DFT results

formula & symmetry & functional & remark & result & expt. \\
\hline
Y$_4$MgRu$_2$Zn & R$\bar{3}$m, No. 166 & r2SCAN meta-GGA & metallic, and in good metals electrons carry most of the heat & bulk over shear modulus 2.95; longitudinal sound speed 4.44 km/s; transverse sound speed 2.15 km/s; mean sound speed 2.41 km/s; Debye temperature 258 K; minimum lattice thermal conductivity 0.63 W/(m K) & - \\
C$_{20}$H$_{28}$N$_6$O$_6$S$_2$ & P$\bar{1}$, No. 2 & r2SCAN+SOC & - & valence spin splitting 0.00 meV; valence spin splitting coefficient α 0.00 eV Å; conduction spin splitting 0.00 meV; conduction spin splitting coefficient α 0.00 eV Å & - \\
VFeCoGe & F$\bar{4}$3m, No. 216 & r2SCAN+SOC & - & spin magnetisation 0.50 T & VFeCoGe (alloy, Im-3m): saturation moment per atom = 0.4481 μB (100 K, magnetization isotherm to 3 T) \\
Sr(OH)I·4H$_2$O & P$\bar{1}$, No. 2 & r2SCAN+rVV10 & - & electrons per atom (filled shells, O 2p) 5.1; band centre from the valence band top (filled shells, O 2p) -4.67 eV; electrons per atom (filled shells, H 1s) 0.4; band centre from the valence band top (filled shells, H 1s) -7.61 eV; electrons per atom (filled shells, I 5p) 5.6; band centre from the valence band top (filled shells, I 5p) -0.90 eV & - \\
Cu(NH3)2CO3 & P21/c & r2SCAN+rVV10 shifted to the HSE06 gap & - & refractive index at 589 nm (at 40° from c) 1.56; refractive index at 589 nm (at 33° from a) 1.72; refractive index at 589 nm (along b) 1.74 & - \\
NiSnS & Pca21 & r2SCAN meta-GGA & metallic, and in good metals electrons carry most of the heat & bulk over shear modulus 1.68; longitudinal sound speed 5.36 km/s; transverse sound speed 3.08 km/s; mean sound speed 3.43 km/s; Debye temperature 396 K; minimum lattice thermal conductivity 0.97 W/(m K) & - \\
SbCl3F6 & Cmce & r2SCAN+rVV10 & - & electrons per atom (filled shells, Sb 5s) 0.6; band centre from the valence band top (filled shells, Sb 5s) -8.10 eV; electrons per atom (filled shells, Sb 5p) 0.8; band centre from the valence band top (filled shells, Sb 5p) -4.85 eV; electrons per atom (filled shells, Cl 3p) 4.5; band centre from the valence band top (filled shells, Cl 3p) -3.11 eV & - \\
FeSO3 & R-3 & r2SCAN+U shifted to the HSE06 gap & - & refractive index at long wavelengths 1.84; electronic permittivity 3.39; refractive index at 589 nm 1.87; birefringence at long wavelengths 0.002; birefringence at 589 nm 0.001; Abbe number 36 & - \\
BaCu$_2$S$_2$ & Fddd, No. 70 & r2SCAN meta-GGA & - & mean Bader basin volume (Ba) 26.1 Å³; mean Bader basin volume (Cu) 13.4 Å³; mean Bader basin volume (S) 23.6 Å³ & - \\
dialuminum tritelluride & Cc, No. 9 & r2SCAN+rVV10 & - & mean Bader charge (Al) 1.97 e; mean Bader charge (Te) -1.31 e & - \\
Y$_3$As$_2$S & P$\bar{3}$m1, No. 164 & r2SCAN meta-GGA & - & mean Bader charge (Y) 1.80 e; mean Bader charge (As) -1.90 e; mean Bader charge (S) -1.60 e & - \\
Hg$_3$ZnCl$_8$ & R$\bar{3}$m, No. 166 & r2SCAN+rVV10 & - & computed band gap 2.56 eV & - \\
MgRh3B & P63/mmc & r2SCAN meta-GGA & - & unscreened plasma energy of free electrons 4.36 eV; least unscreened plasma energy over polarisations 4.08 eV; lowest plasmon 15.25 eV; plasmonic quality −ε1/ε2 at 633 nm 0.07; sunlight absorbed by an opaque piece 36 %; daylight through a 10 nm film 18 % & - \\
FeCm$_4$OS$_6$ & P6$_3$mc, No. 186 & r2SCAN meta-GGA & - & effective density of valence states at 300 K 4.2e+20 per cm³; distance to the next valence band of its spin 0.00 eV; distance to the valence top of the other spin 0.48 eV & - \\
Mg$_6$InGa$_2$ & Immm, No. 71 & r2SCAN meta-GGA & - & reflectance (450 nm) 79 %; reflectance (550 nm) 77 %; reflectance (633 nm) 75 %; reflectance (650 nm) 75 % & - \\
UMn$_5$P$_3$ & Pnma, No. 62 & r2SCAN meta-GGA & metallic, and in good metals electrons carry most of the heat & bulk over shear modulus 1.24; longitudinal sound speed 5.13 km/s; transverse sound speed 3.20 km/s; mean sound speed 3.53 km/s; Debye temperature 435 K; minimum lattice thermal conductivity 1.1 W/(m K) & - \\
Ba$_3$Mg$_2$Ag$_2$Au$_4$ & P$\bar{3}$m1, No. 164 & r2SCAN meta-GGA & - & mean Bader basin volume (Ba) 28.0 Å³; mean Bader basin volume (Mg) 10.3 Å³; mean Bader basin volume (Ag) 26.1 Å³; mean Bader basin volume (Au) 39.9 Å³ & - \\
Sr$_2$Zn$_5$Sn & Cmcm, No. 63 & r2SCAN meta-GGA & - & resistivity times mean free path along worst axis 28.9 ×10⁻¹⁶ Ω m² & - \\
ScMg$_2$Co & P4mm, No. 99 & r2SCAN meta-GGA & - & magnetisation 0.087 T; spin polarisation at Fermi level 13 % & - \\
lanthanum sulfofluoride & P6$_3$/mmc, No. 194 & r2SCAN meta-GGA & - & formation energy -3.43 eV per atom & - \\
La$_4$AlSn$_3$ & Pmm2, No. 25 & r2SCAN meta-GGA & - & sizes of spin moments (with spin-orbit coupling, La) 0.16 μB & - \\
Sr2MgPt4Si3 & P-4m2 & r2SCAN meta-GGA & - & volume 18.9 Å³ per atom & - \\
spinel zinc iron oxide & Fd$\bar{3}$m, No. 227 & r2SCAN+U & - & Curie Weiss temperature -12 K & Curie-Weiss temperature = 100 K (spinel, approximate value, magnetic susceptibility) \\
BaReF$_8$ & P4/nmm, No. 129 & r2SCAN meta-GGA & - & volume 12.9 Å³ per atom & - \\